In2SeS (P63mc), sheet, 3 layers by PBE+D3 (remark: doubtful) → ionization potential (IP) 5.44 eV
AlGaIn2N6Sc2 (Cm, No. 8) by DFT-PBEsol → theoretical band gap 1.22 eV
silver nitrite (Imm2, No. 44), C_N, 1 in 8 by rVV10 → ΔE_sub -1.31 eV
CuIn2LiSe4 (I-4, No. 82), Cu_Li⁰, 32-atom cell, from the pure elements by PET-OMAD-S (machine-learned potential) → defect formation energy 1.75 eV
AlAs5Ga3In (Cm, No. 8) by DFT-PBE → heat of formation -0.34 eV atom⁻¹
CsCl-type rubidium bromide (110), 8.6 Å film by DFT-PBE (remark: doubtful: it includes the strain energy of another functional's geometry) → surface energy σ 0.13 J/m²
Mn2VSbTe5 (P3m1), sheet, 1 layer by DFT (LDA) (remark: doubtful: it includes the strain energy of another functional's geometry) → heat of formation 0.14 eV atom⁻¹
MgS, (001) film, about 10 Å thick, with Ca for the outermost Mg by DFT-PBE → average nearest-neighbor distance 2.614 Å, thickness excluding van der Waals radii 8.251 Å, substituent–host nearest-neighbor distance in the film 2.614 Å
MgO2Zn (11-20) (P3m1, No. 156), 6.5 Å film by hybrid DFT (HSE06) → ionization potential (IP) 6.95 eV
MnP-type iridium monosilicide (001), 12.5 Å film by DFT-PBE → work function φ 4.77 eV [lab value: IrSi (Pnma): work function = 5.08 eV (photoemission in UHV)]
NiW (110) (P4/mmm, No. 123), 7.5 Å film by DFT (LDA) → electronic DOS in a window of about ±0.2 eV centered on the Fermi energy 0.941 states/eV per atom
ferric oxide (R-3c, No. 167), Pb_Fe, 1 in 16 by DFT-PBEsol → electronic DOS in a window of about ±0.4 eV centered on the Fermi energy 0.750 states/eV per atom, spin polarization ratio near the Fermi energy -52.50 %, net μ_spin per cell 25.99 μB, max. atomic spin moment ms 3.265 μB